| compound | symmetry | case | experiment | theory | remark | result |
|---|---|---|---|---|---|---|
| Zr2TaAuN | P4/mmm | - | - | PBEsol | - | density 11.63 g/cm³; mean distance to the nearest neighbour 2.322 Å; lattice constant a 4.467 Å; lattice constant c 4.109 Å; mean distance from the Ta site to its 2 nearest neighbours 2.055 Å |
| B4N2AsP | Pm | under an applied pressure of 1.5 GPa | - | SevenNet-0 (machine-learned potential) | doubtful: it relaxed to a cell whose proportions differ from the given one's by over 8%; without LO-TO splitting | highest zone-center phonon frequency 1077 cm⁻¹ |
| MgGa2HfO6 | R3 | - | - | HSE06 | - | computed smallest direct gap 5.503 eV; hole mass (harmonic mean over directions) 2.163 m_e |
| Ti2Ag | I4/mmm | uniaxially strained by +1% along [100] | - | GAM | - | lowest optical phonon at the zone centre (negative if imaginary) 135.7 cm⁻¹ |
| ordered GeS0.5Te1.5 | Cm | - | - | r²SCAN+D3(BJ) | - | volume 34 Å³ per atom |
| Lu3ScIn4 | I4/mmm | - | - | PBEsol | - | density of states within about 0.4 eV of the Fermi level 0.763 states/eV per atom; shear modulus (Hill average) 34.59 GPa; Young's modulus (Hill average) 88.74 GPa; highest zone-centre vibration of the computed cell 195.7 cm⁻¹; energy of mixing from ScIn and LuIn in the P4/mmm structure 5.983 meV/atom; Poisson's ratio (Hill average) 0.283 |
| rock-salt TiC | Fm-3m | +0.75% uniaxial strain along [001] | unstrained TiC (Fm-3m): volume = 10.13 Å³/atom (diffraction) | r²SCAN+rVV10 | - | volume 10 Å³ per atom |
| Au5Sn | C2/m | - | - | PBEsol | without LO-TO splitting | highest zone-center phonon frequency 139 cm⁻¹ |